Simulation summary

MoZrO5 (space group Pm) by DFT-PBEsol => computed band gap 0.69 eV
Hf2ZrTiS8 (space group P2/m), +3.38% shear strain between [010] and [001] by PBE+D3(BJ) => mean nearest-neighbour distance 2.496 Å, shortest S–neighbor distance in the first coordination shell 2.447 Å, longest S–neighbour distance in the first coordination sphere 2.544 Å
Ni2PtFe2 (space group Cm), biaxial ε_∥ = +3%, (001) plane by DFT-PBEsol => DOS within ~0.2 eV of E_F 0.952 states/eV per atom, degree of spin polarisation around E_F -59.35 %, largest local magnetic moment (spin contribution) 2.706 μ_B, energy difference ΔE with respect to the unstrained lattice 16.02 meV atom⁻¹, mean in-plane stress σ_∥ (positive = tensile) 5.986 GPa
AlB5As6 (space group P-6m2) by PBE+D3(BJ) (remark: doubtful) => cell parameter along the c axis 21.30 Å
ordered In0.5Ga0.5As0.75Sb0.25 (space group Pm), biaxial ε_∥ = +2%, (001) plane by PET-MAD-S 1.6 (machine-learned potential) => energy difference ΔE with respect to the unstrained lattice 7.102 meV atom⁻¹, mean in-plane stress σ_∥ (positive = tensile) 2.075 GPa
ordered MgS0.5Se0.5 (space group P-4m2) by HSE03 => computed band gap 3.63 eV
GaScCuC2 (space group P-4m2) by SevenNet-0 (machine-learned potential) (remark: without LO-TO splitting) => highest-frequency Γ mode without LO–TO splitting 516 cm^-1
FePt (space group P4/mmm), using the NiFe cell parameters by DFT-PBEsol => lowest q = 0 optical phonon frequency ν_opt (minus sign if imaginary) 252.1 cm^-1
ordered Ge0.25Si0.75C (space group P3m1), -0.75% [0001] uniaxial strain by GLLB-SC => hole effective mass (harmonic mean over directions) 0.722 m₀
alpha-manganese sulfate, spins antiparallel between neighbouring (001) planes by DFT-PBEsol => largest local magnetic moment (spin contribution) 4.494 μ_B, E − E_FM (FM-initialized reference) -24.21 meV per Mn atom; vs experiment: MnSO4 (Cmcm): ordered moment = 4.8 μB (for Mn, at 4.2 K, by neutron diffraction, on a polycrystal)
ordered Ba0.5Ca0.5TiO3 (space group P4/mmm) by HSE03 => computed smallest valence-to-conduction band gap at the same k-point 3.160 eV
h-boron nitride by DFT (r2SCAN) => conduction-band effective mass 0.55 m₀
Ti5C2N3 (space group I4/mmm), uniaxial strain ∥ [001]: +3%, transverse dimensions constant by DFT-PBE => mean nearest-neighbour distance 2.140 Å, shortest C–neighbor distance in the first coordination shell 2.140 Å, longest C–neighbour distance in the first coordination sphere 2.212 Å
Nb2TaN3 (space group P-3m1) by TPSS => DOS within ~0.2 eV of E_F 0.443 states/eV per atom
NaAgO (space group I4/mmm), started as I4/mmm by WC => enthalpy of formation -0.84 eV per atom
ordered Sr0.5Ca0.5WS3 (space group P4/mmm) by SevenNet-l3i5 (machine-learned potential) (remark: doubtful: it relaxed to a cell whose proportions differ from the given one's by over 8%) => mean atomic volume 21.9 Å^3/atom